Calculated properties

compound & space group & case & lab value & theory & remark & result \\
\hline
TiHfO$_{4}$ & I$\bar{4}$m2, no. 119 & +3% strain along the [001] axis, no transverse cell relaxation & - & DFT-PBEsol & - & energy relative to the unstrained cell 7.025 meV/atom; uniaxial stress, positive in tension 6.302 GPa \\
IrTiSi$_{2}$ & Pmn2$_{1}$, no. 31 & - & - & DFT-PBE & - & formation energy -0.6 eV/atom \\
MgZnAl4O8 & F-43m & -0.75% biaxial strain in the (111) plane & - & rigid-ion Morse (force field) & - & energy relative to the unstrained cell 1.413 meV/atom; mean in-plane stress, positive in tension -3.260 GPa \\
B2 AlCo & - & at the lattice parameters of CoFe & - & DFT-PBEsol & - & density of states within about 0.2 eV of the Fermi level 0.382 states/eV per atom; largest spin moment on one atom 0.000 μB \\
ZnGeCSe & I2$_{1}$2$_{1}$2$_{1}$, no. 24 & - & - & SevenNet-l3i5 (machine-learned potential) & - & shear modulus (Hill average) 38.62 GPa; Young's modulus (Hill average) 100.0 GPa \\
MoHfP2 & P-3m1 & - & - & PBE+SOC & - & density of states within about 0.2 eV of the Fermi level 0.397 states/eV per atom \\
Ge$_{5}$SnN$_{8}$ & F$\bar{4}$3m, no. 216 & - & - & SevenNet-0 (machine-learned potential) & without LO-TO splitting & highest zone-center phonon frequency 822 cm-1 \\
B2 RuAl & - & - & shear modulus = 106 GPa (polycrystal, experimental column of Table 8), Young's modulus = 267 GPa & DFT-PBE & - & density of states within about 0.2 eV of the Fermi level 0.822 states/eV per atom; mean Fermi velocity 5.389 10⁵ m/s; shear modulus (Hill average) 107.7 GPa; Young's modulus (Hill average) 275.1 GPa; elastic constant C11 320.5 GPa; elastic constant C12 149.1 GPa \\